DFT results

r2SCAN+rVV10 gives monoclinic TiSn$_{2}$S$_{6}$ (C2/m) a calculated energy gap of 0.6 eV. r2SCAN+D4 predicts that rhombohedral ordered In$_{0.5}$Ga$_{0.5}$S (R3m) (-2% biaxial strain parallel to (0001)) has a strain energy of 7.850 meV/atom and an average of the two in-plane principal stresses (tension taken as positive) of -2.667 GPa. r²SCAN gives WC-type zirconium monotelluride (+2.4% biaxial strain parallel to (10$\bar{1}$0)) a frequency of the lowest Γ-point optical mode (negative values denote imaginary frequencies) of 179.1 cm-1. GGA-PBEsol gives TaNi5 (F-43m) (+2.4% uniaxial strain along [111]) (remark: without LO-TO splitting) an ω$_{max}$(Γ) of 461 cm-1. GGA-PBEsol predicts that 2H-YCuO$_{2}$ (P6$_{3}$/mmc) (sheared by +3.6% between the [11$\bar{2}$0] and [1$\bar{1}$00] axes) (remark: without LO-TO splitting) has an ω$_{max}$(Γ) of 730 cm-1. GGA-PBEsol gives Ga2Al3P5 (I-4m2) a calculated energy gap of 1.4 eV. PET-MAD-S 1.6+D3(BJ) (machine-learned potential) predicts that B2NP (Pmc21) has a bulk modulus B of 226 GPa. GGA-PBEsol predicts that tetragonal HfIrGa$_{5}$ (P4/mmm) has a DOS within ~0.2 eV of E$_{F}$ of 0.384 states/eV per atom, a G$_{H}$ of 48.68 GPa, a Hill-averaged Young's modulus of 129.3 GPa, a C$_{11}$ of 203.0 GPa, a C$_{12}$ of 60.75 GPa and a C$_{13}$ of 101.5 GPa. B1WC predicts that trigonal MgCdZnO$_{3}$ (P3m1) (-1% biaxial strain parallel to (0001)) has a calculated lowest direct band-gap energy E$_{dir}$ of 1.809 eV. HSE predicts that orthorhombic strontium carbonate (Imm2) has a V/N of 14 Å³/atom. Experiment gives SrCO3 (Pnma) a volume of 12.95 Å³/atom (diffraction). HSE06+BSE predicts that hexagonal CsSrCO$_{3}$F (P$\bar{6}$m2) has an exciton binding energy (lowest direct state) of 1.911 eV and a refractive index at 589 nm including excitonic effects of 1.662. DD-RSH-CAM gives trigonal Al$_{2}$BP$_{3}$ (P3m1) (+2% strain applied along the [0001] axis) a calculated lowest direct band-gap energy E$_{dir}$ of 2.063 eV.